Computed values

In the lab, unstrained CaF2 (Fm-3m) shows a smallest direct gap of 12.1 eV (far-UV reflectance).
Task: estimate the DFT (LDA) result for cubic calcium fluoride (CaF2) [Fm-3m, #225] (+1% strain along [111], no Poisson relaxation).
Answer: calculated lowest direct band-gap energy E_dir 7.120 eV

Task: estimate the DFT (LDA) result for monoclinic LaY2Al3O9 [Cm, #8].
Answer: calculated lowest direct band-gap energy E_dir 2.323 eV